{"formula": "NiPtFe", "sg": "#107", "case": "ε_biax = +2.4% in the (110) plane, all other strains zero", "xc": "PET-OMat-S (machine-learned potential)", "remark": "without LO-TO splitting", "maximum zone-center phonon frequency (no LO-TO splitting) [cm^-1]": 238}
{"formula": "Y6As2PSb3", "sg": "C2/m", "xc": "PBEsol", "remark": "without LO-TO splitting", "maximum zone-center phonon frequency (no LO-TO splitting) [cm^-1]": 257}
{"formula": "RuHf2N", "sg": "#71", "xc": "PBEsol", "remark": "without LO-TO splitting", "maximum zone-center phonon frequency (no LO-TO splitting) [cm^-1]": 677}
{"formula": "tetragonal Pt2Si", "case": "-1.2% biaxial strain parallel to (100)", "xc": "BLYP", "remark": "without LO-TO splitting", "maximum zone-center phonon frequency (no LO-TO splitting) [cm^-1]": 293}
{"formula": "wurtzite BeS", "case": "ε_biax = +1.5% in the (11-20) plane, all other strains zero", "xc": "SevenNet-l3i5+D3(BJ) (machine-learned potential)", "remark": "without LO-TO splitting", "maximum zone-center phonon frequency (no LO-TO splitting) [cm^-1]": 582}
{"formula": "LiTlGeF6", "sg": "P312", "xc": "HSE06", "remark": "without LO-TO splitting", "maximum zone-center phonon frequency (no LO-TO splitting) [cm^-1]": 612}
{"formula": "CuCa2SrN", "sg": "#123", "xc": "PET-OMAD-S (machine-learned potential)", "remark": "without LO-TO splitting", "maximum zone-center phonon frequency (no LO-TO splitting) [cm^-1]": 310}
{"formula": "Ru2MoNb3", "sg": "#123", "xc": "HSE12s", "remark": "without LO-TO splitting", "maximum zone-center phonon frequency (no LO-TO splitting) [cm^-1]": 273}
{"formula": "Mg3Zn2Se2Te3", "sg": "Imm2", "xc": "SevenNet-0 (machine-learned potential)", "remark": "without LO-TO splitting", "maximum zone-center phonon frequency (no LO-TO splitting) [cm^-1]": 283}
{"formula": "ε-InSe", "sg": "#187", "case": "external pressure of 6 GPa", "xc": "r2SCAN+D3(BJ)", "remark": "without LO-TO splitting", "maximum zone-center phonon frequency (no LO-TO splitting) [cm^-1]": 254, "experiment": "InSe (P-6m2) at ambient pressure: highest zone-centre phonon 226 cm⁻¹ (Raman scattering)"}
{"formula": "L12 Ir3V", "xc": "r²SCAN", "remark": "without LO-TO splitting", "maximum zone-center phonon frequency (no LO-TO splitting) [cm^-1]": 183}
{"formula": "cubic perovskite MgRbCl3", "case": "+0.5% biaxial strain parallel to (110)", "xc": "r²SCAN", "remark": "without LO-TO splitting", "maximum zone-center phonon frequency (no LO-TO splitting) [cm^-1]": 266}
{"formula": "CaH4O2BrCl", "sg": "#8", "xc": "PBEsol", "remark": "without LO-TO splitting", "maximum zone-center phonon frequency (no LO-TO splitting) [cm^-1]": 3433}
{"formula": "TiZrSn2As2", "sg": "P4mm", "case": "on the lattice of TiZrSn2Sb2", "xc": "r²SCAN", "remark": "without LO-TO splitting", "maximum zone-center phonon frequency (no LO-TO splitting) [cm^-1]": 202}
{"formula": "SrBa2Br5Cl", "sg": "Cm", "xc": "PBEsol", "remark": "without LO-TO splitting", "maximum zone-center phonon frequency (no LO-TO splitting) [cm^-1]": 142}
{"formula": "Cu2ScInO2Te2", "sg": "#99", "case": "external pressure of 10 GPa", "xc": "r²SCAN", "remark": "without LO-TO splitting", "maximum zone-center phonon frequency (no LO-TO splitting) [cm^-1]": 553}